Relaxed structures from a DFT study of H on P's site in AlP (F-43m)

They can include metastable forms and reference structures, such as a clean host or a free molecule. Learned potentials proposed many of the starting structures, and made any amorphous part.

A periodic cell (Al27HP26), relaxed in r2SCAN:
54
Lattice="-8.2175 0 8.2175 0 8.2175 8.2175 -8.2175 8.2175 0" pbc="T T T"
Al -8.103 8.076 0.11
Al -5.469 2.761 2.747
Al -5.559 8.017 2.654
Al -2.698 0.069 2.75
P -9.465 9.699 3.987
P -4.101 4.136 4.113
P -6.891 6.808 4.141
Al -8.223 8.284 5.436
Al -5.465 0.068 5.518
Al -8.215 2.745 5.521
Al -2.734 2.757 5.479
Al -10.956 5.511 5.476
Al -5.463 5.491 5.501
P -4.105 6.891 6.847
P -9.621 6.953 6.809
P -6.846 9.624 6.832
P -9.586 12.355 6.845
P -6.889 4.188 6.854
P -12.443 9.699 6.967
Al -10.91 2.744 8.215
Al -2.749 5.501 8.206
Al -8.248 5.591 8.184
Al -10.994 8.284 8.207
Al -5.474 8.264 8.215
Al -8.218 10.98 8.212
Al -5.73 2.862 8.444
P -9.58 4.189 9.543
P -12.291 6.808 9.538
P -6.848 6.914 9.585
H -15.029 8.232 9.622
P -9.601 9.626 9.585
P -4.092 9.625 9.586
P -6.843 12.34 9.588
P -12.341 12.4 9.616
P -9.598 15.049 9.635
Al -7.986 2.864 10.701
Al -11.007 10.96 10.95
Al -10.932 5.492 10.971
Al -5.448 5.587 10.983
Al -8.219 8.265 10.958
Al -8.244 13.647 10.988
P -12.425 9.533 12.226
P -9.583 6.891 12.328
P -6.847 9.624 12.339
P -15.031 12.401 12.308
P -9.624 12.294 12.355
P -12.293 15.167 12.357
Al -13.701 10.961 13.644
Al -8.223 5.498 13.681
Al -10.955 8.253 13.694
P -12.294 12.294 15.026
P -15.016 15.048 15.05
P -9.49 9.537 15.157
Al -13.663 13.647 16.403

A periodic cell (Al27HP26, charge -1, atomic moments summing to 0.3 μB), relaxed in r2SCAN with forces of up to 0.12 eV/Å left:
54
Lattice="-8.2175 0 8.2175 0 8.2175 8.2175 -8.2175 8.2175 0" pbc="T T T"
Al -5.51 8.225 2.908
P -9.488 9.609 3.967
P -4.114 4.096 4.071
P -6.875 6.78 4.144
Al -2.744 2.702 5.422
Al -8.243 8.219 5.439
Al -5.473 5.43 5.482
Al -2.689 8.188 5.512
P -6.926 4.125 6.794
P -4.104 6.816 6.843
P -9.654 6.892 6.815
P -6.853 9.58 6.816
P -9.605 12.299 6.808
P -12.452 9.616 6.853
Al -10.927 2.757 8.193
Al -8.274 5.5 8.17
Al -5.48 8.207 8.187
Al -11.045 8.25 8.188
Al -16.216 8.413 8.209
Al -8.234 10.938 8.184
Al -10.972 13.643 8.219
Al -5.954 2.589 8.326
P -6.864 6.846 9.547
P -4.101 9.589 9.541
P -12.453 12.222 9.523
P -6.862 12.32 9.547
P -9.52 15.111 9.5
P -9.555 4.102 9.583
P -12.406 6.908 9.606
P -9.621 9.583 9.554
Al -16.114 10.868 10.696
H -14.742 9.494 10.809
Al -10.972 5.48 10.917
Al -5.48 5.459 10.916
Al -8.238 8.208 10.917
Al -2.688 8.218 10.887
Al -11.018 10.942 10.919
Al -5.484 10.947 10.911
Al -8.236 13.703 10.907
P -12.314 15.086 12.248
P -9.59 6.832 12.301
P -6.87 9.592 12.274
P -15.042 12.309 12.293
P -9.637 12.341 12.254
P -12.264 9.572 12.4
Al -5.484 8.202 13.638
Al -8.266 10.971 13.627
Al -10.981 13.711 13.648
Al -8.218 5.445 13.656
Al -13.679 10.962 13.689
P -9.564 9.598 15.045
P -15.07 15.056 15
P -12.32 12.353 15.058
Al -13.716 13.72 16.41

A periodic cell (Al27HP26, charge -1, atomic moments summing to 0.3 μB), relaxed in r2SCAN with forces of up to 0.31 eV/Å left:
54
Lattice="-8.2175 0 8.2175 0 8.2175 8.2175 -8.2175 8.2175 0" pbc="T T T"
Al -2.682 0.05 2.72
Al -8.214 5.519 2.729
Al -5.479 2.748 2.751
Al -2.703 5.443 2.776
Al -5.365 8.094 2.812
P -9.473 9.674 3.996
P -4.103 4.096 4.14
P -6.826 6.813 4.156
Al -8.205 8.262 5.43
Al -5.477 5.44 5.539
Al -10.969 5.524 5.452
Al -13.696 8.243 5.508
Al -2.739 8.223 5.501
Al -10.971 10.933 5.52
Al -8.214 13.705 5.512
P -9.619 6.936 6.803
P -6.847 9.612 6.844
P -6.907 4.124 6.87
P -4.107 6.851 6.871
P -9.596 12.329 6.873
P -12.475 9.635 6.984
Al -8.067 0.248 8.233
Al -10.965 2.774 8.19
Al -13.691 5.494 8.22
Al -8.264 5.546 8.176
Al -11.004 8.245 8.223
Al -5.481 8.236 8.22
Al -8.22 10.963 8.233
Al -10.963 13.698 8.259
Al -6.007 2.61 8.527
P -9.601 4.158 9.546
P -12.256 6.78 9.605
P -6.869 6.882 9.582
P -9.608 9.604 9.595
P -4.106 9.619 9.579
P -12.431 12.294 9.571
P -6.844 12.341 9.594
P -9.512 15.157 9.553
H -14.451 8.89 9.98
Al -7.991 2.817 10.651
Al -11.008 10.982 10.94
Al -5.47 5.516 10.963
Al -8.232 8.235 10.968
P -12.316 9.586 12.348
P -6.862 9.611 12.336
P -15.067 12.365 12.314
P -9.619 12.369 12.288
P -12.312 15.142 12.306
P -9.583 6.854 12.352
Al -13.705 10.977 13.673
Al -8.257 11.002 13.679
P -9.611 9.622 15.04
P -12.336 12.361 15.035
P -15.064 15.096 15.091

A periodic cell (Al27HP26, charge +1, net moment 1 μB), relaxed in HSE06:
54
Lattice="-8.2175 0 8.2175 0 8.2175 8.2175 -8.2175 8.2175 0" pbc="T T T"
Al -5.501 5.505 0.008
Al -8.12 10.834 2.764
Al -5.542 8.291 2.882
P -4.112 4.102 4.068
P -6.892 6.835 4.117
P -9.569 9.525 4.079
Al -2.717 2.743 5.416
Al -5.467 5.481 5.433
Al -2.746 8.188 5.446
Al -8.237 8.185 5.517
Al -5.461 10.966 5.515
P -6.906 4.137 6.767
P -4.114 6.837 6.825
P -12.322 9.551 6.782
P -6.851 9.579 6.838
P -9.586 12.31 6.816
P -9.626 6.832 6.872
Al -5.38 2.879 7.971
Al -8.234 5.465 8.221
Al -2.736 5.463 8.174
Al -10.984 8.218 8.232
Al -5.48 8.206 8.198
Al -8.219 10.946 8.198
P -9.575 15.08 9.547
P -9.523 4.032 9.601
P -6.852 6.839 9.561
P -12.419 6.932 9.614
P -9.596 9.587 9.565
P -4.11 9.581 9.56
P -12.352 12.294 9.559
P -6.859 12.327 9.563
H -14.933 9.518 10.583
Al -10.965 5.475 10.922
Al -5.49 5.471 10.926
Al -8.226 8.205 10.922
Al -2.755 8.201 10.918
Al -10.958 10.94 10.937
Al -5.483 10.949 10.918
Al -8.223 13.69 10.922
P -9.59 6.836 12.29
P -6.86 9.587 12.277
P -15.031 12.29 12.301
P -9.614 12.348 12.284
P -12.331 15.05 12.291
P -12.311 9.618 12.355
Al -8.231 5.447 13.645
Al -5.502 8.203 13.628
Al -8.243 10.949 13.616
Al -10.973 13.694 13.687
P -9.631 9.619 14.991
P -15.071 15.061 15.019
P -12.327 12.358 15.094
Al -8.321 8.188 16.265
Al -10.955 10.957 16.43

A periodic cell (Al27HP26, charge -1, net moment 1 μB), relaxed in HSE06:
54
Lattice="-8.2175 0 8.2175 0 8.2175 8.2175 -8.2175 8.2175 0" pbc="T T T"
Al -8.102 8.196 0.106
Al -5.592 8.209 2.63
Al -5.472 2.753 2.742
Al -10.901 8.267 2.736
P -9.447 9.683 3.97
P -4.098 4.119 4.115
P -6.851 6.835 4.118
Al -8.212 8.264 5.425
Al -8.222 2.756 5.529
Al -10.953 5.514 5.479
Al -5.474 5.485 5.496
Al -13.695 8.266 5.53
Al -10.955 10.941 5.476
P -9.611 6.944 6.823
P -4.102 6.878 6.842
P -6.841 9.622 6.826
P -9.594 12.335 6.838
P -6.86 4.157 6.882
P -12.461 9.684 6.984
Al -10.9 2.755 8.211
Al -13.674 5.472 8.2
Al -2.759 5.482 8.214
Al -8.243 5.559 8.19
Al -11.008 8.265 8.221
Al -5.468 8.256 8.209
Al -8.218 10.971 8.213
Al -5.803 2.761 8.533
P -9.546 4.153 9.574
P -12.317 6.839 9.583
P -6.845 6.904 9.586
H -15.067 8.335 9.583
P -9.606 9.623 9.591
P -4.086 9.623 9.581
P -6.846 12.341 9.586
P -12.364 12.368 9.601
P -9.597 15.052 9.592
Al -7.889 2.76 10.635
Al -10.935 5.486 10.956
Al -5.446 5.561 10.984
Al -8.223 8.256 10.963
Al -11.005 10.973 10.966
Al -8.232 13.689 10.975
P -9.589 6.878 12.33
P -12.378 9.55 12.273
P -6.85 9.622 12.346
P -9.605 12.321 12.347
P -15.045 12.372 12.288
P -12.296 15.162 12.352
Al -13.683 10.974 13.646
Al -8.217 5.481 13.673
Al -10.952 8.268 13.697
P -12.301 12.321 15.047
P -15.056 15.049 15.05
P -9.524 9.549 15.123

A periodic cell (Al27HP26, charge -3, net moment 1 μB), relaxed in HSE06:
54
Lattice="-8.2175 0 8.2175 0 8.2175 8.2175 -8.2175 8.2175 0" pbc="T T T"
H -6.847 7.915 1.365
Al -5.474 2.8 2.731
Al -8.237 5.603 2.731
Al -10.917 8.231 2.73
P -4.093 4.173 4.099
P -6.835 6.929 4.112
P -9.573 9.617 4.113
Al -8.241 2.783 5.489
Al -2.739 2.766 5.476
Al -10.951 5.494 5.48
Al -5.513 5.523 5.475
Al -13.673 8.223 5.468
Al -8.233 8.22 5.487
P -4.103 6.879 6.843
P -12.338 9.617 6.844
P -6.818 4.099 6.858
P -9.586 6.853 6.885
P -6.851 9.634 6.851
P -9.6 12.389 6.852
Al -10.872 2.771 8.223
Al -8.212 5.433 8.228
Al -13.668 5.603 8.227
Al -10.992 8.227 8.228
Al -5.471 8.25 8.216
Al -8.218 11.017 8.223
Al -2.772 5.507 8.28
Al -14.036 10.609 8.33
Al -16.081 8.604 8.38
P -12.445 12.251 9.513
P -9.554 15.182 9.515
P -6.845 6.869 9.586
P -9.598 9.635 9.583
P -4.095 9.633 9.588
P -6.846 12.413 9.585
P -9.459 4.027 9.667
P -12.36 6.967 9.659
Al -14.056 8.624 10.783
Al -10.923 5.506 10.885
Al -16.084 10.608 10.853
Al -13.693 13.658 10.948
Al -8.222 8.25 10.955
Al -11.03 10.991 10.956
P -9.593 6.878 12.324
P -12.36 9.592 12.317
P -6.84 9.631 12.318
P -15.083 12.323 12.316
P -9.593 12.368 12.285
P -12.317 15.073 12.293
Al -8.184 5.523 13.692
Al -10.955 8.288 13.693
Al -13.661 11.004 13.687
P -9.545 9.586 15.076
P -12.309 12.368 15.111
P -15.072 15.143 15.054

A periodic cell (Al27HP26, charge -2, net moment 2 μB), relaxed in HSE06:
54
Lattice="-8.2175 0 8.2175 0 8.2175 8.2175 -8.2175 8.2175 0" pbc="T T T"
Al -5.619 8.227 2.632
Al -5.474 2.749 2.741
Al -8.227 5.494 2.753
Al -10.891 8.278 2.753
P -9.438 9.71 3.966
P -4.093 4.107 4.116
P -6.855 6.852 4.132
Al -8.235 8.276 5.425
Al -8.222 2.765 5.525
Al -10.954 5.519 5.479
Al -5.475 5.477 5.481
Al -13.678 8.276 5.533
Al -10.958 10.896 5.481
P -9.608 6.937 6.838
P -4.108 6.875 6.843
P -6.837 9.621 6.822
P -9.599 12.326 6.838
P -6.848 4.152 6.867
P -12.481 9.71 6.998
Al -10.891 2.764 8.215
Al -13.679 5.495 8.205
Al -8.237 5.521 8.198
Al -2.743 5.484 8.217
Al -11.021 8.275 8.207
Al -5.474 8.253 8.218
Al -8.217 10.968 8.214
Al -16.287 8.233 8.327
Al -5.888 2.784 8.588
P -9.54 4.136 9.601
P -12.316 6.856 9.593
P -6.845 6.885 9.585
H -15.052 8.21 9.584
P -9.613 9.624 9.593
P -4.077 9.625 9.577
P -6.845 12.349 9.586
P -12.363 12.362 9.574
P -9.588 15.079 9.585
Al -16.017 10.984 10.579
Al -10.942 5.476 10.954
Al -5.452 5.526 10.977
Al -8.216 8.252 10.953
Al -11.013 10.983 10.957
P -9.584 6.874 12.326
P -12.378 9.557 12.274
P -6.856 9.621 12.349
P -9.608 12.329 12.338
P -15.059 12.365 12.297
P -12.301 15.157 12.34
Al -13.686 10.982 13.648
Al -8.216 5.474 13.685
Al -10.955 8.263 13.692
P -15.056 15.066 15.04
P -9.531 9.553 15.113
P -12.301 12.328 15.053

A periodic cell (Al27HP26, charge -2), relaxed in HSE06 with forces of up to 0.11 eV/Å left:
54
Lattice="-8.2175 0 8.2175 0 8.2175 8.2175 -8.2175 8.2175 0" pbc="T T T"
Al -5.471 2.754 2.741
Al -8.22 5.516 2.743
Al -10.893 8.244 2.72
P -9.442 9.65 3.969
P -4.093 4.113 4.116
P -6.817 6.862 4.1
Al -8.202 8.238 5.426
Al -8.222 2.773 5.52
Al -10.95 5.516 5.482
Al -5.491 5.482 5.487
Al -13.705 8.241 5.529
Al -10.957 10.921 5.476
P -9.602 6.926 6.842
P -4.102 6.864 6.84
P -6.842 9.619 6.826
P -9.601 12.327 6.834
P -6.841 4.135 6.89
P -12.468 9.651 6.99
Al -10.896 2.774 8.218
Al -13.683 5.516 8.219
Al -8.233 5.52 8.201
Al -2.767 5.469 8.231
Al -11.016 8.241 8.239
Al -5.467 8.249 8.205
Al -8.22 10.971 8.213
Al -16.305 8.346 8.304
Al -14.099 10.867 8.575
P -9.579 15.076 9.546
P -9.509 4.114 9.608
P -12.349 6.878 9.633
P -6.845 6.898 9.587
H -15.087 8.368 9.556
P -9.607 9.619 9.592
P -4.085 9.618 9.58
P -12.395 12.333 9.581
P -6.846 12.344 9.585
Al -16.012 10.855 10.605
Al -13.847 8.406 10.849
Al -10.937 5.478 10.933
Al -5.452 5.531 10.977
Al -8.225 8.248 10.966
Al -11.003 10.989 10.969
P -9.593 6.863 12.328
P -12.328 9.58 12.326
P -6.849 9.618 12.345
P -15.051 12.349 12.28
P -9.591 12.352 12.33
P -12.3 15.147 12.34
Al -8.206 5.47 13.668
Al -10.95 8.26 13.699
Al -13.673 10.99 13.66
P -9.566 9.58 15.079
P -12.308 12.352 15.071
P -15.088 15.06 15.054

A periodic cell (Al27HP26, charge +1, net moment 1 μB), relaxed in DD-RSH-CAM:
54
Lattice="-8.2175 0 8.2175 0 8.2175 8.2175 -8.2175 8.2175 0" pbc="T T T"
Al -5.5 5.504 0.009
Al -8.118 10.832 2.762
Al -5.545 8.294 2.881
P -4.112 4.102 4.068
P -6.892 6.836 4.117
P -9.568 9.525 4.079
Al -2.716 2.743 5.415
Al -5.467 5.482 5.433
Al -2.746 8.188 5.445
Al -8.237 8.185 5.518
Al -5.46 10.965 5.515
P -6.906 4.137 6.767
P -4.114 6.837 6.825
P -12.322 9.551 6.782
P -6.851 9.579 6.838
P -9.586 12.31 6.816
P -9.626 6.832 6.873
Al -5.378 2.881 7.971
Al -10.954 2.74 8.213
Al -8.234 5.464 8.221
Al -2.736 5.463 8.173
Al -10.985 8.217 8.233
Al -5.48 8.206 8.198
Al -8.219 10.946 8.197
P -9.576 15.079 9.55
P -9.523 4.032 9.602
P -6.852 6.839 9.561
P -12.42 6.934 9.614
P -9.595 9.587 9.565
P -4.111 9.581 9.559
P -12.351 12.296 9.56
P -6.859 12.327 9.563
H -14.934 9.516 10.584
Al -10.966 5.475 10.923
Al -5.49 5.471 10.926
Al -8.226 8.205 10.922
Al -2.755 8.201 10.918
Al -10.958 10.939 10.937
Al -5.483 10.949 10.918
Al -8.222 13.689 10.923
P -9.59 6.837 12.29
P -6.86 9.587 12.277
P -15.031 12.29 12.301
P -9.615 12.348 12.285
P -12.331 15.05 12.291
P -12.311 9.618 12.355
Al -8.231 5.447 13.645
Al -5.502 8.203 13.628
Al -8.243 10.949 13.616
Al -10.973 13.694 13.688
P -9.631 9.62 14.99
P -15.07 15.06 15.018
P -12.327 12.358 15.094
Al -8.326 8.183 16.262

A periodic cell (Al27HP26, charge -1, net moment 1 μB), relaxed in DD-RSH-CAM:
54
Lattice="-8.2175 0 8.2175 0 8.2175 8.2175 -8.2175 8.2175 0" pbc="T T T"
Al -8.099 8.195 0.109
Al -5.595 8.208 2.628
Al -5.472 2.753 2.742
Al -10.902 8.266 2.736
P -9.449 9.683 3.972
P -4.099 4.12 4.114
P -6.851 6.835 4.117
Al -8.213 8.264 5.425
Al -8.222 2.755 5.53
Al -10.953 5.514 5.479
Al -5.474 5.486 5.495
Al -13.695 8.265 5.529
Al -10.955 10.943 5.476
P -9.611 6.943 6.823
P -4.102 6.879 6.841
P -6.841 9.622 6.826
P -9.593 12.336 6.839
P -6.86 4.157 6.881
P -12.459 9.683 6.982
Al -10.899 2.754 8.211
Al -2.758 5.483 8.214
Al -8.243 5.559 8.19
Al -11.008 8.265 8.22
Al -5.468 8.256 8.209
Al -8.218 10.971 8.213
Al -5.798 2.762 8.528
P -9.546 4.154 9.574
P -12.318 6.84 9.582
P -6.845 6.905 9.586
H -15.066 8.335 9.584
P -9.606 9.623 9.591
P -4.086 9.623 9.581
P -6.846 12.341 9.586
P -12.363 12.369 9.601
P -9.596 15.053 9.592
Al -7.893 2.761 10.64
Al -10.936 5.487 10.957
Al -5.446 5.561 10.984
Al -8.223 8.256 10.963
Al -11.006 10.971 10.966
Al -8.233 13.688 10.975
P -9.59 6.879 12.33
P -12.38 9.549 12.271
P -6.85 9.622 12.346
P -9.606 12.32 12.347
P -15.045 12.373 12.289
P -12.296 15.161 12.352
Al -13.683 10.973 13.646
Al -8.218 5.482 13.674
Al -10.952 8.269 13.697
P -12.3 12.32 15.046
P -9.522 9.547 15.125
P -15.055 15.05 15.05
Al -13.673 13.689 16.417

A periodic cell (Al27HP26, charge -3, net moment 1 μB), relaxed in DD-RSH-CAM:
54
Lattice="-8.2175 0 8.2175 0 8.2175 8.2175 -8.2175 8.2175 0" pbc="T T T"
H -6.847 7.922 1.365
Al -5.474 2.799 2.731
Al -8.238 5.601 2.732
Al -10.918 8.23 2.73
P -4.093 4.173 4.099
P -6.835 6.929 4.111
P -9.571 9.618 4.112
Al -8.241 2.782 5.49
Al -2.739 2.766 5.476
Al -10.951 5.493 5.48
Al -5.513 5.523 5.475
Al -13.673 8.222 5.468
Al -8.233 8.219 5.486
P -4.103 6.88 6.842
P -12.339 9.617 6.845
P -6.818 4.1 6.859
P -9.586 6.853 6.884
P -6.851 9.634 6.851
P -9.6 12.389 6.852
Al -10.872 2.77 8.223
Al -8.212 5.433 8.228
Al -13.667 5.601 8.226
Al -10.992 8.227 8.228
Al -5.471 8.25 8.216
Al -8.218 11.017 8.223
Al -2.772 5.507 8.279
Al -14.034 10.614 8.331
Al -16.082 8.6 8.381
P -12.445 12.253 9.513
P -9.554 15.181 9.516
P -6.845 6.869 9.586
P -9.598 9.635 9.583
P -4.095 9.633 9.588
P -6.846 12.413 9.585
P -9.46 4.028 9.667
P -12.361 6.967 9.658
Al -14.054 8.621 10.782
Al -10.923 5.506 10.885
Al -16.085 10.612 10.852
Al -13.692 13.659 10.948
Al -8.222 8.25 10.955
Al -11.031 10.99 10.956
P -9.593 6.879 12.324
P -12.362 9.59 12.315
P -6.84 9.631 12.318
P -15.083 12.323 12.315
P -9.593 12.366 12.286
P -12.317 15.073 12.293
Al -8.184 5.523 13.692
Al -10.955 8.289 13.693
Al -13.661 11.003 13.687
P -9.543 9.585 15.078
P -12.309 12.367 15.11
P -15.072 15.143 15.055

A periodic cell (Al27HP26, charge -2, net moment 2 μB), relaxed in DD-RSH-CAM:
54
Lattice="-8.2175 0 8.2175 0 8.2175 8.2175 -8.2175 8.2175 0" pbc="T T T"
Al -5.62 8.224 2.63
Al -5.475 2.749 2.74
Al -8.227 5.492 2.753
Al -10.892 8.278 2.752
P -9.439 9.708 3.967
P -4.095 4.108 4.115
P -6.855 6.851 4.131
Al -8.234 8.275 5.426
Al -8.223 2.764 5.526
Al -10.954 5.519 5.479
Al -5.475 5.477 5.481
Al -13.679 8.276 5.532
Al -10.958 10.9 5.481
P -9.608 6.937 6.837
P -4.107 6.876 6.842
P -6.836 9.621 6.822
P -9.598 12.327 6.839
P -6.848 4.152 6.867
P -12.479 9.708 6.996
Al -10.891 2.763 8.215
Al -13.679 5.493 8.205
Al -8.238 5.522 8.198
Al -2.744 5.484 8.217
Al -11.019 8.275 8.207
Al -5.474 8.253 8.218
Al -8.216 10.967 8.214
Al -16.285 8.23 8.329
Al -5.884 2.783 8.584
P -9.54 4.137 9.601
P -12.316 6.855 9.592
P -6.845 6.885 9.585
H -15.053 8.22 9.584
P -9.614 9.625 9.594
P -4.077 9.625 9.577
P -6.845 12.349 9.586
P -12.364 12.362 9.574
P -9.588 15.079 9.586
Al -16.021 10.985 10.583
Al -10.942 5.476 10.955
Al -5.452 5.527 10.978
Al -8.216 8.252 10.953
Al -11.014 10.983 10.957
P -9.584 6.875 12.326
P -12.381 9.556 12.271
P -6.857 9.622 12.349
P -9.608 12.329 12.338
P -15.059 12.366 12.298
P -12.3 15.157 12.341
Al -13.686 10.982 13.647
Al -8.217 5.474 13.685
Al -10.955 8.265 13.693
P -15.055 15.066 15.04
P -9.528 9.551 15.116
P -12.301 12.327 15.053

A periodic cell (Al27HP26, charge -2), relaxed in DD-RSH-CAM with forces of up to 0.10 eV/Å left:
54
Lattice="-8.2175 0 8.2175 0 8.2175 8.2175 -8.2175 8.2175 0" pbc="T T T"
Al -5.47 2.753 2.742
Al -8.22 5.513 2.744
Al -10.894 8.244 2.721
P -9.443 9.651 3.97
P -4.094 4.114 4.116
P -6.819 6.863 4.098
Al -8.203 8.237 5.426
Al -8.222 2.772 5.522
Al -10.95 5.515 5.482
Al -5.491 5.484 5.487
Al -13.704 8.24 5.53
Al -10.957 10.923 5.475
P -9.601 6.925 6.842
P -4.102 6.864 6.839
P -6.843 9.619 6.825
P -9.601 12.328 6.834
P -6.841 4.135 6.89
P -12.467 9.652 6.989
Al -10.896 2.772 8.218
Al -13.683 5.514 8.218
Al -8.233 5.521 8.201
Al -2.766 5.471 8.23
Al -11.016 8.241 8.238
Al -5.466 8.249 8.205
Al -8.221 10.97 8.212
Al -16.304 8.342 8.307
Al -14.092 10.871 8.571
P -9.579 15.075 9.549
P -9.51 4.115 9.608
P -12.349 6.878 9.631
P -6.845 6.9 9.586
H -15.088 8.369 9.556
P -9.607 9.619 9.592
P -4.084 9.618 9.58
P -12.394 12.335 9.582
P -6.846 12.343 9.585
Al -16.018 10.859 10.609
Al -13.848 8.403 10.845
Al -10.938 5.48 10.934
Al -5.452 5.532 10.977
Al -8.226 8.249 10.967
Al -11.003 10.988 10.969
P -9.593 6.864 12.329
P -12.331 9.577 12.323
P -6.848 9.618 12.345
P -15.051 12.35 12.28
P -9.591 12.35 12.331
P -12.3 15.146 12.34
Al -8.206 5.471 13.669
Al -10.95 8.262 13.699
Al -13.673 10.989 13.659
P -9.564 9.577 15.082
P -12.307 12.351 15.07
P -15.086 15.06 15.055

A periodic cell (Al27HP26, charge +2), relaxed in HSE06:
54
Lattice="-8.2175 0 8.2175 0 8.2175 8.2175 -8.2175 8.2175 0" pbc="T T T"
Al -2.76 2.744 0.016
Al -2.73 0.033 2.743
Al -5.466 2.717 2.75
Al -2.698 5.432 2.765
Al -5.148 7.879 3.069
P -9.501 9.613 4.039
P -4.1 4.09 4.117
P -6.864 6.804 4.144
Al -5.476 0.033 5.487
Al -8.2 2.744 5.457
Al -5.45 5.431 5.522
Al -10.949 5.505 5.485
Al -8.202 8.249 5.485
Al -2.731 8.199 5.485
Al -10.95 10.947 5.489
Al -5.481 10.959 5.514
Al -8.228 13.65 5.455
P -9.599 6.903 6.835
P -6.891 4.124 6.868
P -4.1 6.846 6.858
P -12.398 9.613 6.936
P -6.832 9.586 6.857
P -9.577 12.306 6.857
Al -0.309 7.889 7.908
Al -8.227 5.548 8.206
Al -10.949 8.25 8.231
Al -5.471 8.217 8.228
Al -8.21 10.934 8.224
Al -10.978 13.65 8.207
Al -5.486 13.64 8.24
Al -5.54 2.852 8.293
P -9.567 4.123 9.543
P -12.294 6.806 9.567
P -6.838 6.865 9.595
P -9.578 9.586 9.603
P -4.1 9.588 9.588
H -15.054 10.423 9.587
P -12.33 12.341 9.645
P -6.839 12.292 9.596
P -9.602 15.025 9.624
Al -8.148 2.854 10.901
Al -5.451 5.547 10.984
Al -8.206 8.217 10.963
Al -10.919 10.96 10.954
Al -8.193 13.64 10.95
P -9.577 6.846 12.332
P -12.305 9.619 12.346
P -6.847 9.588 12.333
P -15.008 12.341 12.322
P -9.588 12.339 12.342
P -12.299 15.121 12.354
P -15.03 15.024 15.048
P -9.595 9.62 15.057
P -12.31 12.339 15.062

A periodic cell (Al27HP26, charge +1, atomic moments summing to 0.2 μB), relaxed in HSE06:
54
Lattice="-8.2175 0 8.2175 0 8.2175 8.2175 -8.2175 8.2175 0" pbc="T T T"
Al -5.5 5.503 0.008
Al -8.125 10.84 2.769
Al -5.538 8.288 2.885
P -4.113 4.102 4.068
P -6.892 6.833 4.118
P -9.571 9.525 4.081
Al -2.718 2.744 5.417
Al -5.466 5.481 5.434
Al -2.746 8.188 5.446
Al -8.237 8.184 5.516
Al -5.461 10.965 5.514
P -6.907 4.137 6.766
P -4.114 6.837 6.825
P -12.322 9.551 6.781
P -6.851 9.578 6.836
P -9.586 12.309 6.817
P -9.625 6.832 6.871
Al -5.373 2.886 7.966
Al -8.234 5.466 8.22
Al -2.736 5.464 8.173
Al -10.983 8.218 8.231
Al -5.48 8.207 8.197
Al -8.219 10.945 8.197
P -9.576 15.078 9.55
P -9.525 4.034 9.6
P -6.852 6.839 9.561
P -12.417 6.931 9.612
P -9.595 9.587 9.565
P -4.111 9.581 9.559
P -12.351 12.296 9.56
P -6.859 12.327 9.563
H -14.937 9.515 10.58
Al -10.965 5.475 10.925
Al -5.49 5.472 10.927
Al -8.226 8.205 10.922
Al -2.756 8.202 10.918
Al -10.957 10.94 10.937
Al -5.484 10.949 10.917
Al -8.222 13.689 10.923
P -9.59 6.837 12.291
P -6.859 9.587 12.277
P -15.031 12.293 12.303
P -9.614 12.347 12.285
P -12.33 15.05 12.292
P -12.309 9.619 12.356
Al -8.232 5.448 13.647
Al -5.502 8.203 13.628
Al -8.243 10.949 13.616
Al -10.972 13.694 13.688
P -9.631 9.62 14.99
P -15.07 15.06 15.018
P -12.327 12.357 15.093
Al -8.328 8.182 16.26
Al -10.955 10.957 16.43

A periodic cell (Al27HP26), relaxed in HSE06:
54
Lattice="-8.2175 0 8.2175 0 8.2175 8.2175 -8.2175 8.2175 0" pbc="T T T"
Al -5.48 8.248 2.989
P -9.548 9.542 4.032
P -4.105 4.097 4.063
P -6.872 6.781 4.155
Al -2.724 2.727 5.417
Al -5.457 5.434 5.475
Al -8.24 8.185 5.484
Al -2.689 8.178 5.498
P -6.912 4.116 6.777
P -4.102 6.825 6.838
P -9.648 6.852 6.848
P -12.378 9.579 6.795
P -6.855 9.58 6.821
P -9.587 12.313 6.807
Al -5.718 2.616 8.126
Al -8.1 0.264 8.18
Al -10.956 2.765 8.19
Al -13.732 5.537 8.209
Al -8.258 5.466 8.189
Al -11.018 8.235 8.21
Al -5.484 8.206 8.188
Al -8.223 10.948 8.189
Al -10.953 13.668 8.2
P -6.863 6.834 9.543
P -4.109 9.59 9.542
P -12.434 12.22 9.493
P -9.514 15.149 9.492
P -9.536 4.05 9.592
P -12.419 6.938 9.625
P -9.609 9.589 9.553
P -6.861 12.337 9.551
Al -16.262 10.756 10.832
Al -5.491 5.435 10.893
Al -10.961 5.475 10.913
Al -8.228 8.208 10.91
Al -2.73 8.197 10.887
H -14.812 9.468 10.87
Al -10.998 10.95 10.908
Al -5.487 10.952 10.908
Al -8.232 13.725 10.897
P -9.636 12.366 12.24
P -12.339 15.05 12.243
P -9.582 6.831 12.289
P -6.868 9.594 12.271
P -15.054 12.268 12.261
P -12.241 9.606 12.415
Al -8.211 5.456 13.649
Al -5.492 8.195 13.618
Al -8.267 10.982 13.596
Al -13.682 10.969 13.705
Al -10.987 13.706 13.657
P -9.599 9.636 15.009
P -15.092 15.116 15.034
P -12.346 12.378 15.074
